Calculated properties

Calculations on scandium gallium nitride (ScGaN2) in Pmn21, orthorhombic (with the lattice vectors of ScInN2) with HSEsol yield a theoretical smallest direct gap of 2.916 eV. Calculations on Pb2GeSn in R-3m with PET-OMAD-S (machine-learned potential) yield a formation energy of 0.2 eV per atom. With GGA-PBEsol, we obtain for SrAgZn2Ga in Imm2 (on the lattice of SrMgZn2Ga) an electron-phonon coupling constant λ of 0.654 and an electrons' mean free path at 300 K of 5.163 nm. Calculations on Sr6S5Se in C2/m, monoclinic ((001) plane strained biaxially by +2.25%, remaining dimensions unchanged) with GGA-PBEsol yield a lowest optical phonon at the zone centre (negative if imaginary) of 89.94 cm⁻¹. With r²SCAN, we obtain for GaP in I4/m (at 1 GPa) (remark: without LO-TO splitting) a highest zone-center phonon frequency of 389 cm⁻¹. Experimentally, GaP (zinc blende, F-43m) at ambient pressure has a highest zone-centre phonon of 367 cm⁻¹ (Raman spectroscopy). Calculations on HfCrAg in P4/nmm (on the lattice of HfNbAg) with HSE yield a density of states within about 0.2 eV of the Fermi level of 0.650 states/eV per atom. Calculations on zinc oxide (ZnO) in P3m1, trigonal (-2.4% isotropic strain within the (0001) plane) with r²SCAN (remark: without LO-TO splitting) yield a highest zone-center phonon frequency of 587 cm⁻¹. Experimentally, unstrained ZnO (P63mc) has a highest zone-centre phonon of 551.7 cm⁻¹ (single crystal, 10 K, inelastic neutron scattering). With vdW-DF3-opt1, we obtain for Y2Ru3Ni in R-3m (on the lattice of Sc2Ru3Ni) a density of states within about 0.2 eV of the Fermi level of 0.628 states/eV per atom. Calculations on gallium aluminum nitride (GaAl2N3) in I-4m2, tetragonal (+1.6% axial strain in the [100] direction) with r²SCAN yield a lowest optical phonon at the zone centre (negative if imaginary) of 224.2 cm⁻¹, a mean lattice thermal conductivity at 300 K of 122.6 W/(m K), a lattice thermal conductivity across the c axis at 300 K of 143.3 W/(m K) and a mean lattice thermal conductivity at 300 K with a single isotope of each element of 128.3 W/(m K). Calculations on MAX-phase Mo2GaC (-1% axial strain in the [1-100] direction) with HSE yield a volume of 13 Å³ per atom. Calculations on Rh in R-3m, rhombohedral with r²SCAN (remark: without LO-TO splitting) yield a highest zone-center phonon frequency of 229 cm⁻¹. Calculations on Sr2CaCu in P4mm (on the lattice of Sr2CaAu) with GGA-PBEsol (remark: doubtful) yield a density of states within about 0.2 eV of the Fermi level of 0.976 states/eV per atom and a mean Fermi velocity of 2.955 10⁵ m/s.